Computed values

Formula & Space group & System & Theory & Remark & Result & experiment \\
\hline
MnBr2 & C2/m & - & DFT (LDA) & - & maximum local spin moment 4.233 μ_B & MnBr2 (CdI2 type, P-3m1): ordered moment = 5 μB (for Mn) \\
rutile-type chromium dioxide & - & - & hybrid DFT (HSE06) & not the ground state & maximum local spin moment 1.940 μ_B & - \\
monoclinic FeMn$_2$Li$_3$O$_6$ & C2/m & - & DFT (r2SCAN) & - & maximum local spin moment 4.050 μ_B & - \\
Cs2Mn6O13 & C2/m & - & PBE+U & - & maximum local spin moment 3.520 μ_B & - \\
EuCdZnP2 & P3m1 & - & DFT (r2SCAN) & - & maximum local spin moment 6.507 μ_B & - \\
O3-potassium chromium disulfide & - & - & TASK & - & maximum local spin moment 3.105 μ_B & ordered moment = 3.04 μB (for Cr, powder neutron diffraction) \\
MgMnSeTe & Pm & +2% uniaxial strain along [001] & DFT-PBE & - & maximum local spin moment 4.627 μ_B & - \\
orthorhombic Mn$_4$SeTe$_3$ & Pmm2 & +1.8% shear deformation between [100] and [001] & rev-vdW-DF2 & - & maximum local spin moment 3.566 μ_B; total energy per atom referenced to zero strain 0.307 meV per atom; τ$_{shear}$ 0.232 GPa & - \\
monoclinic Zn$_3$CuO$_4$ & C2/m & -1.5% biaxial strain in (001), no Poisson relaxation & DFT (r2SCAN) & - & maximum local spin moment 0.648 μ_B & - \\
orthorhombic MnCs$_2$Te$_2$ & Ibam & - & r²SCANh & - & maximum local spin moment 4.463 μ_B & - \\
rhombohedral VLi$_8$O$_6$ & R-3 & -2% equibiaxial strain in (0001) & SCAN & - & maximum local spin moment 1.014 μ_B & - \\
rhombohedral Rb$_2$B$_2$VO$_6$ & R-3m & - & PBE+U & - & maximum local spin moment 1.050 μ_B & - \\
K2NiF4 & I4/mmm & - & PBE+U & - & maximum local spin moment 1.792 μ_B & ordered moment = 2 μB (K2NiF4 type, for Ni) \\
CuCd2ZnO4 & Amm2 & - & PW91 & - & maximum local spin moment 0.574 μ_B & - \\
CrFeO3 & R-3 & +2.4% uniaxial strain along [0001] & DFT-PBE & - & maximum local spin moment 3.757 μ_B; total energy per atom referenced to zero strain 3.189 meV per atom; axial stress under uniaxial loading (tensile positive) 4.381 GPa & - \\
CrNbO4 & Cmmm & spins ferromagnetic & DFT-PBE & doubtful & maximum local spin moment 2.326 μ_B & - \\
cubic Mn$_2$Au$_2$OF$_6$ & Fd-3m & - & PBE+U & - & maximum local spin moment 4.380 μ_B & - \\
BiFeTa2O8 & Cm & +2% uniaxial strain along [010], other dimensions held & PBE+U & - & maximum local spin moment 4.226 μ_B & - \\
orthorhombic AgFeO$_2$ (silver ferrite) & Cmcm & - & DFT (r2SCAN) & - & maximum local spin moment 3.886 μ_B & - \\
orthorhombic V$_2$CdO$_5$ & Pmmn & - & DFT (r2SCAN) & - & maximum local spin moment 1.010 μ_B & - \\
K2NiF4-type CoLa$_2$O$_4$ & - & ↑↓↑↓ spin stacking of (001) planes & DFT-PBE & - & maximum local spin moment 1.455 μ_B; energy relative to the ferromagnetically initialized state -2.95 meV per Co atom & CoLa2O4 (Cmce): ordered moment = 2.9 μB (for Co) \\
monoclinic MnCdSeTe & Cm & - & DFT-PBEsol & - & maximum local spin moment 4.311 μ_B & - \\
tetragonal NbVInO$_6$ & P4$_2$nm & - & DFT (r2SCAN) & - & maximum local spin moment 1.010 μ_B & - \\
rhombohedral Al$_7$Ag$_3$Gd & R-3c & - & PBE+U & - & maximum local spin moment 6.930 μ_B & - \\
orthorhombic Al$_2$Ga$_4$Mn$_6$Hf & Immm & - & DFT-PBE & - & maximum local spin moment 1.680 μ_B & - \\
Mn$_2$PSbS$_6$ & - & nanosheet & DFT-PBE & - & maximum local spin moment 2.052 μ_B & - \\
triclinic CoCaKF$_6$ & P1 & - & DFT (r2SCAN) & - & maximum local spin moment 3.240 μ_B & - \\
orthorhombic CrSBr (chromium sulfur bromide) & Pmmn & - & rev-vdW-DF2 & - & maximum local spin moment 2.888 μ_B & ordered moment = 3.09 μB (orthorhombic FeOCl-type, for Cr, 1.8 K, neutron powder diffraction) \\
orthorhombic CoBaF$_4$ & Cmc2$_1$ & +0.5% equibiaxial strain in (001) & DFT-PBEsol & - & maximum local spin moment 2.678 μ_B; total energy per atom referenced to zero strain 0.079 meV per atom; avg. in-plane stress (+ = tension) 0.416 GPa & unstrained CoBaF4 (Cmc21): ordered moment = 3.4 μB (for Co, 4.7 K) \\
orthorhombic Mn$_4$MgGe & Pmc2$_1$ & - & DFT-PBE & - & maximum local spin moment 2.890 μ_B & - \\
orthorhombic Ru$_2$EuCGe & Cmcm & - & PBE+U & - & maximum local spin moment 6.650 μ_B & - \\
monoclinic AgCrO$_2$ (silver chromite) & C2/m & - & DFT (r2SCAN) & - & maximum local spin moment 2.666 μ_B & - \\